[GGA-PBEsol] MnReNi4In2 in P4/mmm: total magnetic moment per atom = 0.59 μ_B/atom
[optB88-vdW] ordered Ga0.5Al0.5N in P3m1: calculated largest gap near E_F = 2.844 eV, calculated energy of the lowest unoccupied state relative to the highest occupied state = 2.844 eV
[revPBE+U] Sn2ZrTiO6 in R3m: incompressibility = 92 GPa
[GGA-PBEsol] Ag in Cmcm: calculated band gap E_g = 0.00 eV [measured: Ag (Fm-3m): band gap = 0 eV (a metal, no gap)]
[r²SCAN+D3(BJ)] Al2TeSe in R3m, sheet, 4 layers: calculated band gap E_g = 1.24 eV
[GGA-PBE] ordered Hf0.5Ti0.5O2, (100)-cut slab, film thickness ~12 Å, plane indexed on the ordered lattice: CBM depth below vacuum = 3.72 eV
[GGA-PBEsol] Cu4BiAs3S4 in Pm: lattice parameter a = 5.413 Å, cell length b = 3.860 Å, length of lattice vector c = 11.49 Å, theoretical density = 5.646 g/cm³, mean distance to the closest neighbouring atom = 2.290 Å, conventional-cell β = 90.01 °
[GGA-PBE] InScNBi(11-20) surface in P3m1, 5.3 Å thick layer (remark: doubtful: the cells may differ in a second way, such as a distortion that only some of them made, so their differences needn't come from the stated change): workfunction = 3.37 eV